First-principles data

## SrCrO4 (strontium chromate(VI)) in I41/a, #88
HSE06 results
calculated band gap: 3.85 eV
experimental value: SrCrO4 (P21/c): optical gap 2.45 eV (taken as an indirect gap, at an unstated temperature, by optical absorption, on a single crystal)

## MoLiN2 in P63/mmc, #194
r2SCAN results
calculated band gap: 0.00 eV

## AlInP2 in I-42d, #122, start: r²SCAN
GW (G₀W₀@r2SCAN) results
calculated band gap: 2.52 eV
experimental value: In0.5Al0.5P (zincblende random alloy, F-43m): smallest direct gap 2.6 eV (film, low-temperature optical absorption)

## Si2SeS3 in P21/c, #14
HSE06 results
calculated band gap: 3.90 eV

## ZnSiN2 (zinc silicon nitride) in Pmc21, #26
HSE06 results
calculated band gap: 4.21 eV

## MgCl2·2H2O in C2/m
GW (G₀W₀@r2SCAN) results
calculated band gap: 8.96 eV

## AlAuF8 in P-1, #2
HSE06 results
calculated band gap: 3.59 eV

## SnGe9 in P-1, #2
HSE06 results
calculated band gap: 0.59 eV
experimental value: Ge0.9Sn0.1 (alloy, Fd-3m): smallest direct gap 0.53 eV (film, 59 nm, 82 K, photovoltage spectroscopy)

## AlGa11O18 in Cm, #8
HSE06 results
calculated band gap: 4.38 eV

## ScSiS3 in R-3
r2SCAN+rVV10 results
calculated band gap: 1.41 eV

## BiAsO3 in P212121
HSE06 results
calculated band gap: 3.64 eV

## Ga4Ge3O12 in Pnma, #62
HSE06 results
calculated band gap: 3.99 eV

## TiMn2O5 in Cmcm, #63
HSE06 results
calculated band gap: 2.84 eV

## MoLiTe2Cl in R3m, #160
HSE06 results
calculated band gap: 0.91 eV

## Na2Sr4(O2)5 in C2/c
HSE06 results
calculated band gap: 4.70 eV

## In2Tl2SeS3 in Fmm2, #42
HSE06 results
calculated band gap: 1.30 eV
experimental value: In2Tl2SeS3 (alloy, C2/c): band gap 2.19 eV (ellipsometry)